Mg3BN3 (P4/mmm), -2% biaxial strain in the (001) plane
functional: r2SCAN
volume: 10.3 Å³ per atom
measured: unstrained Mg3BN3 (P63/mmc): volume = 12.46 Å³/atom (diffraction)

Ti2TaCu3 (Pmmm)
functional: r2SCAN-L
remark: doubtful: it relaxed to a cell whose proportions differ from the given one's by over 8%
volume: 14.5 Å³ per atom

Al2GaIn2N5 (I-4m2)
functional: r2SCAN
volume: 12.5 Å³ per atom

ScPtAg2 (P4/mmm), at 10 GPa
functional: r2SCAN
volume: 16.3 Å³ per atom

CaHOF (R3m), -0.8% biaxial strain in the (0001) plane
functional: r2SCAN
volume: 13.5 Å³ per atom

Al2Zr (P6/mmm)
functional: r2SCAN
volume: 18.0 Å³ per atom

Hf2O (Pnnm)
functional: r2SCAN
volume: 15.2 Å³ per atom

AlMoNbTi (P4mm)
functional: r2SCAN
volume: 16.4 Å³ per atom

Sn2ZnHgSb4 (I-4)
functional: HSE06
volume: 33.2 Å³ per atom

ScGdO2 (R-3m)
functional: HSE06
volume: 17.4 Å³ per atom

In2NiPd (P4/mmm)
functional: r2SCAN
volume: 16.3 Å³ per atom

AuPO4 (C2/c)
functional: LDA
volume: 13.5 Å³ per atom

PbGe4S2Se3 (R3m)
functional: PET-OMat-S (machine-learned potential)
volume: 24.0 Å³ per atom

PtCs2H2 (I4/mmm)
functional: PBEsol
volume: 24.9 Å³ per atom

HgCdCs4Br2 (Amm2)
functional: HSE06
volume: 54.2 Å³ per atom

Cd2SeTe (P-4m2)
functional: MACE-MPA-0 (machine-learned potential)
volume: 33.3 Å³ per atom

GaAl2InO6 (Cm)
functional: PBEsol
volume: 10.8 Å³ per atom

Ga2LiRbS4 (I-4), +3% biaxial strain in the (100) plane
functional: r2SCAN
volume: 24.7 Å³ per atom

Mg2Be2Se3Te (R3m), +1% uniaxial strain along [1-100]
functional: LDA
volume: 22.3 Å³ per atom

CuHg5 (P4/mmm)
functional: HSE06
volume: 22.4 Å³ per atom

MgCa2O3 (P-3m1)
functional: rigid-ion Morse (force field)
volume: 12.2 Å³ per atom

Al2In4PSb5 (P3m1), +3% biaxial strain in the (0001) plane
functional: GAM
volume: 35.5 Å³ per atom

rock-salt GaP (Fm-3m)
functional: SG4
volume: 16.3 Å³ per atom
measured: GaP (F-43m): volume = 20.24 Å³/atom (diffraction)

Cu3AsS4 (I-42m), +1% uniaxial strain along [100]
functional: PBEsol
volume: 17.8 Å³ per atom
measured: unstrained Cu3AsS4 (Pmn21): volume = 18.37 Å³/atom (diffraction)

B2NP (Pmn21), -0.75% uniaxial strain along [010]
functional: PBEsol
volume: 8.5 Å³ per atom

Bi4Te4SeS (P2/m)
functional: LDA
volume: 30.7 Å³ per atom

K3HCl2 (P-3m1)
functional: PET-MAD-S 1.6+D3(BJ) (machine-learned potential)
volume: 27.8 Å³ per atom

Zn2Hg2CaTe5 (R3m)
functional: r2SCAN+D3(BJ)
volume: 33.4 Å³ per atom

HgCd2BeSe4 (Pmm2)
functional: PET-OMAD-S+D3(BJ) (machine-learned potential)
volume: 24.1 Å³ per atom

SnZnAl (P6_3mc)
functional: AM05
volume: 20.8 Å³ per atom

Ti2ZrHfAs2 (I4mm), at 10 GPa
functional: LDA
volume: 15.8 Å³ per atom

ZrTa2W (P4/mmm)
functional: PBEsol
volume: 18.1 Å³ per atom